DFT results

Crystal  Symmetry  System  Functional  Remark  Result  experiment
NaFeF3  Pnma  (001) surface, 8.1 Å film  DFT-HSE06  -  IP 5.25 eV  -
InCoMn2  #216  -  DFT-r2SCAN  doubtful  cell length a 6.208 Å  a = 6.142 Å (polycrystal, powder XRD)
Ta7Nb7V7C12P2  R3  far pair  DFT-HSE06  doubtful: it includes the strain energy of another functional's geometry  pairwise interaction energy ΔE_int (positive = repulsive) -0.651 eV  -
zinc-blende BePo  #216  -  DFT-PBEsol  -  cell volume per atom 24.6 Å^3/atom  -
TcSrO3(001)  #12  12.3 Å film  DFT-PBEsol  -  vacuum work function 3.96 eV  -
In2CoSc3(110)  #123  4.5 Å film  DFT-r2SCAN  -  mean distance to the closest neighbouring atom 2.814 Å; vertical distance between the film's topmost and bottommost nuclei 2.398 Å; minimum interatomic distance 2.538 Å  -
Al2PtBa  #63  -  DFT-PBEsol  -  density of states within about 0.4 eV of the Fermi energy 0.547 states/eV per atom  -
SnSi4C  #44  -  DFT-r2SCAN  -  density of states within about 0.4 eV of the Fermi energy 0.125 states/eV per atom  -